Simulation summary

Task: estimate the GGA-PBEsol result for MnZnO2 (Pm) (on the lattice of CoZnO2).
Answer: computed band gap 0.00 eV

Task: estimate the PET-OMat-S (machine-learned potential) result for Sn4CuAu3 (P-3m1, #164) (+2% biaxial strain in the (0001) plane).
Answer: energy relative to the unstrained cell 6.453 meV/atom and mean in-plane stress, positive in tension 2.256 GPa

Q: What does r²SCAN give for RuCuAl2 (P4/mmm, #123) (-3% biaxial strain in the (100) plane)?
A: The density of states within about 0.2 eV of the Fermi level is 0.263 states/eV per atom, the mean Fermi velocity is 7.383 10⁵ m/s, the energy relative to the unstrained cell is 21.09 meV/atom and the mean in-plane stress, positive in tension is -8.969 GPa.

Q: What does GGA-PBEsol give for WNbCN (Pmm2, #25)?
A: The energy of formation is -0.71 eV per atom.

Q: What does SevenNet-l3i5 (machine-learned potential) give for MnFePtCo (Pmmm, #47)?
A: The volume is 12.5 Å³ per atom.

Task: estimate the GGA-PBE result for CrAl3 (Pm-3m, #221) (remark: without LO-TO splitting).
Answer: top optical phonon 353 cm⁻¹

Q: What does PET-MAD-S 1.6 (machine-learned potential) give for monoclinic Cu2SnS3 (-2.4% uniaxial strain along [010])?
A: The volume is 19.8 Å³ per atom.
Experimentally, unstrained Cu2SnS3 (Cc) has a volume of 20.06 Å³/atom (293 K, diffraction).

Q: What does PBE+U give for Ge2Fe2O5 (P-3m1)?
A: The computed band gap is 0.00 eV.

Q: What does rev-vdW-DF2 give for ZrSnS2Se2 (P-3m1, #164) (remark: doubtful: it includes the strain energy of another functional's geometry)?
A: The energy of formation is -1.00 eV per atom.

Q: What does PET-MAD-S 1.6 (machine-learned potential) give for AgCu5Sn2 (Pm, #6) (+2% biaxial strain in the (010) plane, other dimensions held)?
A: The energy relative to the unstrained cell is 7.905 meV/atom and the mean in-plane stress, positive in tension is 4.041 GPa.

Q: What does SevenNet-0 (machine-learned potential) give for Mn6AgZnN2 (P4/mmm, #123) (+2% uniaxial strain along [110])?
A: The energy relative to the unstrained cell is 1.276 meV/atom and the uniaxial stress, positive in tension is 1.692 GPa.

Task: estimate the HSEsol result for a 2D form of ZrSe2.
Answer: electron affinity 5.03 eV

Task: estimate the HSE result for Sr2ZrMnO6 (P4/mmm, #123) (remark: not the ground state).
Answer: net moment 0.30 μB per atom

Task: estimate the PBE+D3(BJ) result for CdHgBr4 (P-4m2, #115) (+1.5% biaxial strain in the (001) plane).
Answer: mean electronic relative permittivity 4.353

Task: estimate the GGA-PBEsol result for TiTaMo6 (P4/mmm, #123) (at 6 GPa).
Answer: density of states within about 0.2 eV of the Fermi level 0.572 states/eV per atom

Q: What does GGA-PBEsol give for TaCr4C5 (R-3m) (spins ferromagnetic)?
A: The energy of formation is -0.02 eV per atom.

Q: What does GGA-PBE give for VFe2Al (Fm-3m, #225) (+2% biaxial strain in the (110) plane)?
A: The computed band gap is 0.00 eV.

Task: estimate the GGA-PBEsol result for Mn2SbAs (P-6m2).
Answer: net moment 1.48 μB per atom

Task: estimate the PET-OMat-S (machine-learned potential) result for HfZrSn2O8 (Pmmm) (remark: without LO-TO splitting).
Answer: top optical phonon 753 cm⁻¹

Q: What does r²SCAN give for FePtNi2 (P-3m1, #164)?
A: The density of states within about 0.2 eV of the Fermi level is 1.091 states/eV per atom, the mean Fermi velocity is 3.048 10⁵ m/s, the spin polarisation near the Fermi level is -70.85 % and the largest spin moment on one atom is 3.044 μB.

Task: estimate the MACE-MPA-0 (machine-learned potential) result for Cs2AgMnF6 (Fm-3m, #225).
Answer: lowest optical phonon at the zone centre (negative if imaginary) -274.3 cm⁻¹

Task: estimate the r²SCAN result for Mn3PtAs (P-4m2, #115).
Answer: net moment 0.00 μB per atom

Q: What does GGA-PBE give for MgZn2O3 (P63mc, #186)?
A: The energy of formation is -1.82 eV per atom.

Q: What does GGA-PBE give for PbSrTi2O6 (P4/mmm) (remark: doubtful)?
A: The mean electron mass is 0.64 electron masses.